Calculated properties

Compound  Space group  System  Theory  Remark  Result  experimental value
CuAuSeS₃  P2₁/m  -  r²SCAN  -  Au quadrupolar coupling magnitude 293 MHz; highest NQR transition frequency for Au 147 MHz  -
Ir-Zn-In compound Ir₂ZnIn  P4/mmm  -  r²SCAN  -  V_zz at the Ir nucleus 0.43 ×10²¹ V/m²; quadrupole asymmetry parameter for iridium 0.00; Ir quadrupolar coupling magnitude 8.53 MHz; highest NQR transition frequency for Ir 4.27 MHz  -
Mg2Rh5AlB2  P4/mbm  -  r2SCAN + SOC  The undoped crystal's own electrons and holes change the coefficient by 10 μV/K or more up to 10²¹ per cm³ at 300 K, up to 10²¹ at 600 K and up to 10²¹ at 900 K, and the second set's often at heavier doping and lower temperature too. Those values hang on the overlap, and on giving electrons and holes the same relaxation time. r2SCAN can close a real gap  Seebeck coefficient S (undoped, DOS scattering, 300 K) 6 μV K⁻¹  -
erbium palladium antimonide ErPdSb  F-43m  -  revTPSS  -  unit cell dimension a 6.477 angstrom  a = 6.472 Å (single crystal, single-crystal X-ray diffraction)
rubidium cerium plutonium selenide Rb₂CePuSe₄  P2/m  -  r2SCAN+rVV10  -  electron effective mass m_n* (density of states) 7.5 m0; N_c at room temperature 5.1e+20 cm^-3; energy distance to the next-lowest conduction band with the same spin orientation 0.00 eV; energy of the opposite-spin conduction band minimum above the CBM 0.90 eV; hole DOS effective mass 16 m0; effective density of states at the valence band edge at room temperature 1.6e+21 cm^-3  -
Al5P3Se3  Pmm2  -  r²SCAN  -  rms vibrational amplitude of aluminum along a single axis at T = 298 K 0.092 angstrom; rms vibrational amplitude of phosphorus along a single axis at T = 298 K 0.085 angstrom; rms vibrational amplitude of selenium along a single axis at T = 298 K 0.099 angstrom  -
CrCo2Ni9  P4/mmm  -  r2SCAN + SOC  -  Cr orbital moment for magnetization along the c axis -0.004 μB; Cr orbital magnetic moment (spin quantization axis along a) -0.003 μB  -
rubidium auride oxide  P6₃/mmc  -  r2SCAN+rVV10  -  V_zz at the Au nucleus -2.08 ×10²¹ V/m²; quadrupole asymmetry parameter for gold 0.00  -
Cr-Fe-Ru-Ga compound CrFeRuGa  Imm2  -  r²SCAN  -  plasma frequency 3.62 eV; root-mean-square Fermi velocity 3.10 ×10⁵ m/s; ρλ 13.5 ×10⁻¹⁶ Ω m²; plasma frequency along the direction where it is lowest 3.44 eV; largest principal plasma frequency 3.77 eV; product of bulk resistivity and mean free path (ρ_0λ) along the optimal axis 11.6 ×10⁻¹⁶ Ω m²  -
Bi2Mg4O9  P-3c1  holes  r2SCAN + SOC  -  maximum S²σ/τ at room temperature 20 ×10¹⁰ W/(m K² s); maximum S²σ/τ at 600 K 24 ×10¹⁰ W/(m K² s); maximum S²σ/τ at 900 K 23 ×10¹⁰ W/(m K² s)  -
cubic SrO(100) on a tetragonal Bi₂O₂Te(112) substrate  -  -  r2SCAN+rVV10 with HSE06 band edges  -  conduction band offset ΔE_c (positive if lower in Bi₂O₂Te) 2.84 eV  -
iron ruthenium telluride FeRuTe₄  P2/m  -  HSE06 + SOC  -  Seebeck coefficient S (undoped, DOS scattering, 600 K) 716 μV K⁻¹; Seebeck coefficient S (undoped, DOS scattering, 900 K) 504 μV K⁻¹  -
YTa2Fe2  I4/mmm  -  r2SCAN + SOC  -  magnetic anisotropy energy density -0.60 MJ/m³; E_MCA -0.17 meV per magnetic atom  -
Ta-Ir-Zn compound TaIrZn₂  Pmmn  -  r²SCAN  -  V_zz at the Ir nucleus -20.9 ×10²¹ V/m²; quadrupole asymmetry parameter for iridium 0.32  -
copper zinc oxide Cu₆ZnO₈  Fm-3m  -  r²SCAN  -  Curie–Weiss temperature 33 K  -
InGaAs₂/a-Sc₀.₉Ta₀.₁O₁.₆ interface  -  -  r²SCAN  a learned potential made the glass; this method failed its lab check  dielectric film density 4.354 g/cm³; gate dielectric optical permittivity ε_opt 4.284  -
La₃PdAu₂Hg₂In  Amm2  -  r²SCAN  -  Au quadrupolar coupling magnitude 389 MHz; highest NQR transition frequency for Au 199 MHz; V_zz at the Hg nucleus -4.15 ×10²¹ V/m²; quadrupole asymmetry parameter for mercury 0.88; Hg quadrupolar coupling magnitude 38.9 MHz; highest NQR transition frequency for Hg 21.8 MHz  -
AgPt2F11  I4/mcm  -  r²SCAN  -  spin-wave stiffness coefficient 336 meV Å²; exchange stiffness 1.3 pJ/m  -
Cd5OS4  I-4m2  Cd vacancy, site 4e at 0 0 0.22  r2SCAN with HSE06 band edges  further charges may be stable  transition level (+2/-1) above E_v 1.13 eV; transition level (+2/-1) below E_c 0.61 eV  -
CsYb3Se4  P63/mmc  -  r2SCAN+rVV10  -  V_zz at the Cs nucleus -16.7 ×10²¹ V/m²; quadrupole asymmetry parameter for cesium 0.00; Cs quadrupolar coupling magnitude 1.38 MHz; highest NQR transition frequency for Cs 0.296 MHz  -
cesium plutonium iridium oxide CsPuIrO₆  C2/m  193Ir Mössbauer spectroscopy  r²SCAN  -  nuclear quadrupole splitting of Ir -2.13 mm/s; V_zz at the Ir nucleus -13.1 ×10²¹ V/m²; quadrupole asymmetry parameter for iridium 0.58  -
scandium iron germanide ScFe₃Ge₂  P6₃/mmc  -  r2SCAN + SOC  -  magnetic anisotropy energy density 0.27 MJ/m³; E_MCA 0.050 meV per magnetic atom; anisotropy field 0.79 T; magnetic hardness parameter κ 0.67; theoretical limit of the magnetic energy product (BH)_max 149 kJ/m³  -
titanium tin oxide TiSn₂O₄  P4₂/mbc  vanadium dopant on a Ti site  r2SCAN with HSE06 band edges  -  donor level (+1/0) above E_v 0.35 eV  -
potassium copper thorium sulfide KCuThS₃  Cmcm  p-type carriers  HSE06 + SOC  -  thermoelectric power at 900 K and a carrier density of 1e+18 cm⁻³ 824 μV K⁻¹; thermoelectric power at 900 K and a carrier density of 1e+19 cm⁻³ 626 μV K⁻¹; thermoelectric power at 900 K and a carrier density of 1e+20 cm⁻³ 428 μV K⁻¹; thermoelectric power at 900 K and a carrier density of 1e+21 cm⁻³ 234 μV K⁻¹  -